Computed values

With r2SCAN meta-GGA, we obtain for tetragonal ScHfN2 (scandium hafnium nitride) (P4/mmm) a volume of 11.4 Å³/atom. With r2SCAN meta-GGA, we obtain for a random alloy of Co2Mn0.75Zr0.25Sn (Fm-3m) a volume of 13.7 Å³/atom. Calculations on a random alloy of Lu2Ru0.25Sn1.75O7 (Fd-3m) with r2SCAN meta-GGA yield a volume of 12.3 Å³/atom. With r2SCAN+rVV10, we obtain for rhombohedral DyTmGeI2 (R3m) a volume of 31.6 Å³/atom. Calculations on cubic ordered Cd0.25Zn0.75Se (P-43m) with r2SCAN meta-GGA yield a volume of 24.2 Å³/atom. Calculations on a random alloy of Mg0.25Zn0.75WO4 (P2/c) with r2SCAN meta-GGA yield a volume of 10.9 Å³/atom. With r2SCAN+rVV10, we obtain for orthorhombic intermetallic BaSr3Ir (Cmc2_1) a volume of 45.5 Å³/atom. With r2SCAN meta-GGA, we obtain for a random alloy of CuIn0.25Ga0.75Se2 (I-42d) a volume of 22.5 Å³/atom. With r2SCAN meta-GGA, we obtain for tetragonal YB4 (yttrium boride) (P4/mbm) a volume of 10.1 Å³/atom. Experimentally, it has a volume of 10.16 Å³/atom (diffraction). With r2SCAN meta-GGA, we obtain for a random alloy of Y5Ge1.5Si1.5 (P6_3/mcm) a volume of 25.0 Å³/atom. With r2SCAN+rVV10, we obtain for monoclinic SnAs (tin arsenide) (C2/m) a volume of 27.9 Å³/atom. With r2SCAN+rVV10, we obtain for tetragonal intermetallic GaBi (P4/nmm) a volume of 27.7 Å³/atom. With r2SCAN meta-GGA, we obtain for a random alloy of Mg0.75Cr0.25O (Fm-3m) (remark: The cell didn't keep the structure that is given, since it was strained by 5%, so its values are those of a distorted form) a volume of 9.7 Å³/atom. With r2SCAN meta-GGA, we obtain for Sc4GeSe3 (I4/mmm) a volume of 20.5 Å³/atom. With r2SCAN meta-GGA, we obtain for hexagonal UCr6P4 (uranium chromium phosphide) (P-6m2) a volume of 13.9 Å³/atom. With r2SCAN+U, we obtain for monoclinic Mo4O11 (molybdenum oxide) (Pc) a volume of 15.5 Å³/atom. As measured, Mo4O11 (Pna21) has a volume of 15.03 Å³/atom (diffraction).